| crystal | symmetry | case | theory | remark | result | experiment |
|---|---|---|---|---|---|---|
| TiW2NiSi4 | Pm, no. 6 | +1.2% uniaxial strain along [010] | PET-OMat-S (machine-learned potential) | doubtful: it relaxed to a cell whose proportions differ from the given one's by over 8% | volume 13.9 Å³/atom | - |
| Fr3CuAg2Bi2 | C2/m, no. 12 | on the lattice of Fr3CuAg2Sb2 | rev-vdW-DF2 | - | calculated band gap 0.76 eV | - |
| Pd2ZrPb3 | Fmm2, no. 42 | - | hybrid DFT (HSE06) | - | lowest optical phonon at the zone centre (negative if imaginary) 47.12 cm⁻¹ | - |
| Ti4MoSi3 | Cmmm, no. 65 | at 2 GPa | DFT (r2SCAN) | - | volume 14.6 Å³/atom | - |
| GeSc2Te4 | R-3m, no. 166 | - | r2SCAN+rVV10 | - | formation energy -0.36 eV/atom | - |
| LaCo12 | I4/mmm, no. 139 | - | DFT (PBEsol) | - | volume 12.0 Å³/atom | - |
| Zr3NbTi2Ge4 | Amm2 | -1.6% biaxial strain in the (100) plane | PET-MAD-S 1.6 (machine-learned potential) | - | volume 17.5 Å³/atom | - |
| Ta2MnAu9 | P4/mmm, no. 123 | - | DFT (PBEsol) | - | formation energy 0.17 eV/atom | - |
| NaScSSe | R3m | - | PBE0 | - | calculated band gap 3.06 eV | - |
| CdHg4Se2Te3 | C2/m, no. 12 | - | DFT (PBEsol) | - | volume 25.5 Å³/atom | - |
| chalcopyrite AgGaS2 | I-42d | +1.6% biaxial strain in the (110) plane | hybrid DFT (HSE06) | - | strain normal to the (110) plane -1.383 % | - |
| Nb4ZnC2As | P-6m2, no. 187 | -0.75% biaxial strain in the (0001) plane | DFT (r2SCAN) | - | volume 14.3 Å³/atom | - |
| Cu2N2C2SO | Pm, no. 6 | - | rev-vdW-DF2 | - | mean distance from the Cu site to its 2 nearest neighbours 1.876 Å | - |
| AgSbTe2 | Amm2, no. 38 | - | hybrid DFT (HSE06) | - | density of states within about 0.2 eV of the Fermi level 0.272 states/eV per atom; mean Fermi velocity 7.218 10⁵ m/s | - |
| Ag2GeS3 | Cmc2_1, no. 36 | +0.8% biaxial strain in the (100) plane | hybrid DFT (HSE06) | - | lattice constant a 11.83 Å; lattice constant b 7.113 Å; lattice constant c 6.491 Å; density 4.675 g/cm³; mean distance to the nearest neighbour 2.314 Å; shortest distance from Ge to its first shell of neighbours 2.171 Å | Ag2GeS3 (Cmc21): a = 11.788, b = 7.075, c = 6.343 Å (300 K, synchrotron powder XRD, on the paper's own axes); unstrained Ag2GeS3 (orthorhombic, Cmc21): density = 4.828 g/cm³ (calculated from lattice parameters, X-ray) |
| InAl3BP5 | Cm | - | hybrid DFT (HSE06) | - | calculated smallest direct gap 1.821 eV; hole mass (harmonic mean over directions) 0.341 m_e | - |
| KRbCd2Co2Cl12 | C2, no. 5 | - | hybrid DFT (HSE06) | - | calculated smallest direct gap 3.521 eV | - |
| V2Mn3CoSi2 | R3m, no. 160 | - | DFT (r2SCAN) | - | volume 11.0 Å³/atom | - |
| Ti3Mo4 | I4/mmm, no. 139 | +1.6% biaxial strain in the (001) plane, other dimensions held | HSEsol | - | density of states within about 0.2 eV of the Fermi level 0.730 states/eV per atom; energy relative to the unstrained cell 11.42 meV/atom; mean in-plane stress, positive in tension 7.222 GPa | - |
| CsRbAuBr4 | Pmmm, no. 47 | - | TPSS | - | density of states within about 0.2 eV of the Fermi level 0.455 states/eV per atom | - |
| V2CrRuN4 | P3m1 | - | PET-OMAD-S (machine-learned potential) | - | volume 8.5 Å³/atom | - |
| zinc blende BeS | - | +2% biaxial strain in the (001) plane | PBEsol+D3(BJ) | - | hole mass (harmonic mean over directions) 0.463 m_e; energy relative to the unstrained cell 5.394 meV/atom; mean in-plane stress, positive in tension 3.251 GPa | - |
| Nb5MoCo4 | P4/mmm, no. 123 | -0.5% biaxial strain in the (001) plane | TM | - | density of states within about 0.2 eV of the Fermi level 1.150 states/eV per atom | - |
| In5Al3PSb7 | Pmm2, no. 25 | on the lattice of Ga5Al3PSb7 | hybrid DFT (HSE06) | - | calculated smallest direct gap 0.928 eV | - |